Calculated properties

Formula	Space group	Case	Theory	Volume [Å^3/atom]	lab value
Ni1 Pd1 Si2	Pmc21, orthorhombic	-2.4% uniaxial deformation along [100]	PET-MAD-S 1.6 (machine-learned potential)	13.2	-
fcc metallic rhodium	-	external pressure of 7.5 GPa	r2SCAN	13.6	Rh (Fm-3m) at ambient pressure: volume 13.75 Å³/atom (diffraction)
As1 B3 N1 P1	P3m1, trigonal	-	PBE	10.6	-
As1 Ga8 P7	R3, rhombohedral	-	PBE	19.8	-
Al2 Ga3 In1 N6	R3, rhombohedral	(0001) plane strained biaxially by -3%	PBEsol	11.1	-
Li1 O4 Sn3	Cmmm, orthorhombic	external pressure of 20 GPa	PBE	12.3	-
Cd1 Zn1	Fd-3m, cubic	-	r2SCAN	18.6	-
In2GaNSb2	P3m1	-	PBE	27.0	-
Nd6NiGe2S14	P3	-	PBE	22.6	-
LiV2O4 spinel	-	-4.5% uniaxial deformation along [001]	CHGNet 0.3.0 (machine-learned potential)	10.7	unstrained LiV2O4 (Fd-3m): volume 10.00 Å³/atom (295 K, diffraction)
Sr2ZnWO6	Fm-3m	at 2 GPa	PBEsol	12.3	Sr2ZnWO6 (Fm-3m) at ambient pressure: volume 12.59 Å³/atom (diffraction)
C1 Ge3 Si3 Sn1	Cm, monoclinic	-1% uniaxial deformation along [100]	GFN1-xTB (tight binding)	20.0	-
N2 Ti1 Zr1	P4/mmm, tetragonal	-	PBE	11.0	-
caesium lead iodide (CsPbI3)	Pm-3m, cubic	-	PET-OMAD-S (machine-learned potential)	48.7	CsPbI3 (Pnma): volume 44.51 Å³/atom (295 K, diffraction)
Hg4 Mg1 S5	I-4, tetragonal	-3% uniaxial deformation along [110]	r2SCAN	25.2	-
LaNi2Zn	P63/mmc	+3% biaxial strain in the (10-10) plane	PBE	17.2	-
Al1 In3 N4	C2/m, monoclinic	-	PBEsol	11.6	-
Ge1 P2 Sr1	P3m1, trigonal	-	PBEsol	27.8	-
SiGe	P63/mmc	-	PBE	18.4	-
boron monophosphide (BP)	P63/mmc, hexagonal	-	PBEsol	10.1	BP (F-43m): volume 11.77 Å³/atom (diffraction)
rutile niobium(IV) oxide	-	external pressure of 4 GPa	PET-OMAD-S (machine-learned potential)	11.5	NbO2 (I41/a) at ambient pressure: volume 11.72 Å³/atom (diffraction)
F5 Fe1 Zn1	P-1, triclinic	-	PBE+U	13.8	-
LuAuSn	P63mc	-	MACE-MPA-0 (machine-learned potential)	23.0	LuAuSn (F-43m): volume 23.58 Å³/atom (diffraction)
Nb1 O6 Sc1 Sr2	Amm2, orthorhombic	(010) plane strained biaxially by -3%	PBEsol	12.8	-
indium gallium zinc oxide (InGaZnO4)	R3m, rhombohedral	-	PBE	12.2	-
Cs3LuI3Br3	R3m	at 1 GPa	PET-OMAD-S (machine-learned potential)	44.9	-
Ca1 Mo1 O6 Sn1	P312, trigonal	-	r2SCAN	13.3	-
Cd1 Mg1 O4 Zn2	P3m1, trigonal	-	PBE	13.4	-
Mo1 Se4 Ta1	P-6m2, hexagonal	(0001) plane strained biaxially by +2%	PBE+D3(BJ)	20.8	-
Hf1 S8 Ti2 Zr1	Pmm2, orthorhombic	-	MACE-MPA-0 (machine-learned potential)	22.3	-
In2MnSnTe4	I-42m	+0.8% biaxial strain in the (001) plane	MACE-MPA-0 (machine-learned potential)	33.2	-
Cd1 S3 Se2 Zn4	R3m, rhombohedral	-	r2SCAN	21.9	-